{"formula": "A15 Ta3Au", "sg": "No. 223", "case": "point defect Re_Au, substitution level 1/8", "xc": "r2SCAN", "lattice constant a [Å]": 5.205, "mean distance from the doped site to its 12 nearest neighbours [Å]": 2.858, "change in volume per atom [%]": -0.337}
{"formula": "gold silver sulfide (AuAg2S2)", "sg": "No. 139", "xc": "r2SCAN", "formation energy [eV per atom]": -0.12}
{"formula": "Pt8Sn intermetallic", "sg": "No. 139", "xc": "PBEsol", "formation energy [eV per atom]": -0.17}
{"formula": "VFePt2 intermetallic", "sg": "No. 59", "xc": "PBEsol", "remark": "doubtful", "longitudinal speed of sound in a polycrystal [km/s]": 5.109, "transverse speed of sound in a polycrystal [km/s]": 2.797, "elastic Debye temperature [K]": 390.5}
{"formula": "CuGaSTe", "sg": "No. 9", "case": "(010) slab, 12.0 Å thick layer", "xc": "r2SCAN", "surface energy [J/m²]": 0.39}
{"formula": "UFe4Sn2", "sg": "P42/mnm", "case": "(100) surface, 7.1 Å film", "xc": "r2SCAN", "remark": "doubtful", "net magnetic moment [μB per atom]": 0.83}
{"formula": "V5Co8 intermetallic", "sg": "No. 166", "xc": "PET-OMat-S (machine-learned potential)", "lowest optical phonon at the zone centre (negative if imaginary) [cm⁻¹]": 61.84}
{"formula": "hcp palladium", "sg": "No. 194", "xc": "r2SCAN", "volume [Å³ per atom]": 15.1, "expt.": "Pd (Fm-3m): volume 14.71 Å³/atom (diffraction)"}
{"formula": "PdFe2Cu2Ni2 intermetallic", "sg": "No. 2", "xc": "MACE-MPA-0 (machine-learned potential)", "volume [Å³ per atom]": 12.3}
{"formula": "Al4N3P", "sg": "No. 156", "case": "point defect Te_P, substitution level 1/4", "xc": "LDA", "density of states within about 0.4 eV of the Fermi level [states/eV per atom]": 0.107}
{"formula": "PbGeI4", "sg": "No. 12", "xc": "r2SCAN+rVV10", "volume [Å³ per atom]": 39.1}
{"formula": "Hf4AlP", "sg": "I422", "case": "(100) surface, 13.1 Å film", "xc": "r2SCAN", "surface energy [J/m²]": 2.50}